- copper bismuth tungsten oxide CuBiW2O8 (P1), 5 GPa: HSE calculated band gap 1.9 eV [measured: CuBiW2O8 (P1) at ambient pressure: band gap = 1.8 eV (powder, UV-visible absorption)]
- Ti3V2Hf3 (Immm): mBEEF density of states within about 0.2 eV of the Fermi level 1.838 states/eV per atom
- BeZn5S4Te2 (P3m1): TASK mean electron effective mass 0.25 electron masses
- GeSiO4 (I41md), biaxial ε∥ = +1.5%, (001) plane: r2SCAN0 calculated smallest direct gap 6.370 eV